## Na2Zn2Se3 [C2/c]
r2SCAN results
formation energy from the elements: -1.04 eV per atom

## AuGe16In16Te47 [Cm, monoclinic]
r2SCAN+rVV10 results
ρ_calc: 6.02 g/cm3
formation energy ΔEcp relative to the most competing phases: 17 meV/atom
cohesive energy (E_coh): 3.11 eV per atom
density of states at the Fermi level: 0.00 per eV per atom

## Ge2O7Sr3(0 0 1) surface [P2_1/m, monoclinic]
r2SCAN+rVV10 results
E_vac − E_VBM: 3.25 eV

## Hf2N4Zr(0 0 1) surface [Pnma, orthorhombic]
r2SCAN results
γ_surf: 1.47 J/m2

## Ga3IrY2(2 0 -1) surface [Cm, monoclinic]
r2SCAN+rVV10 results
γ_surf: 1.22 J/m2

## Hg2MgSSe2 [Cmc2_1, orthorhombic], Si in an interstitial position
r2SCAN+rVV10 results
remark: with the framework broken
binding energy (BE) of one additional Si atom: -1.77 eV

## palmierite-type Ba3Nb2O8(01-15) surface
the study of adsorption in HSE06 (starting from r2SCAN's structures) results
HSE06 adsorption energy of CO: -0.18 eV

## KPtSn3 [I4mm]
r2SCAN results
magnetization M: 0.00 Bohr magnetons per atom

## wurtzite GaN [P6_3mc, hexagonal]
r2SCANh results
cell volume per atom: 11.3 Å³ per atom
measured: volume = 11.52 Å³/atom (diffraction)

## Ba3FeN3 [P6_3/m, hexagonal]
r2SCAN results
B0: 38 GPa

## Al2La3Sn2 [Immm, orthorhombic]
PBEsol results
remark: the magnetic order is undecided
largest atom-resolved magnetic moment: 0.14 μ_B
saturation magnetization: 0.05 T
modulus of the electron spin polarization P(EF): 3 %

## Al2Ge2Mg(11-20) surface [P-3m1, trigonal], slab: large
r2SCAN results
adsorption energy E_ads of O at the r2SCAN level: -1.18 eV

## O8Ta2Zn3 [C2/c, monoclinic]
HSE06 results
computed smallest direct gap: 5.40 eV
ρ_calc: 7.09 g/cm3
formation energy ΔEcp relative to the most competing phases: -14 meV/atom
measured: band gap = 4.5 eV (powder, UV-Vis diffuse reflectance)

## K4CdAs2 [R-3m]
r2SCAN results
cell volume per atom: 38.4 Å³ per atom
measured: volume = 38.42 Å³/atom (diffraction)

## β-BiF3
r2SCAN results
ρ_calc: 7.94 g/cm3
cohesive energy (E_coh): 3.84 eV per atom
measured: BiF3 (phase not stated): density = 8.3 g/cm³, cohesive energy = 3.47 eV per atom (heats of formation)

## anhydrite (CaO4S) [Cmcm, orthorhombic]
HSE06 results
computed E_gap: 8.18 eV

## monoclinic double perovskite HfLa2MgO6
an estimate of Ce³⁺'s light (r2SCAN+U ΔSCF and a learned potential's force constants, scaled to measurement) results
estimated Eem (Ce³⁺, 5d→4f): 3.35 eV

## La7CuBr12 [R-3]
r2SCAN+rVV10 results
magnetization M: 0.00 Bohr magnetons per atom

## BiInPb3 [P2_1/m, monoclinic]
r2SCAN+rVV10 results
B0: 43 GPa

## Ag6F12Tc(0001) surface [R-3, rhombohedral]
r2SCAN results
γ_surf: 0.21 J/m2

## AlFe6Ge [P4/mmm, tetragonal], transition: Curie
r2SCAN linear response results
Curie temperature TC in the mean-field approximation (linear-response method): 1776 K
Weiss temperature from linear-response exchange parameters: 1773 K
linear-response magnon bandwidth W: 641 meV

## IrNb3(1 1 1) surface [Pm-3n, cubic]
r2SCAN+rVV10 results
γ_surf: 3.18 J/m2

## Cl8LiNb3 [Cmce, orthorhombic], H in an interstitial position
r2SCAN, against HSE06's band edges results
depth of the donor charge transition level from the CBM: 0.89 eV
depth of the defect's deepest level from the nearer band edge: 0.47 eV
energy of the defect's acceptor level (E_VBM = 0): 1.23 eV
ΔE_form(H_i, q = +1) at the VBM: 0.48 eV

## C48Mg31Ru [Cm, monoclinic]
r2SCAN results
B0: 119 GPa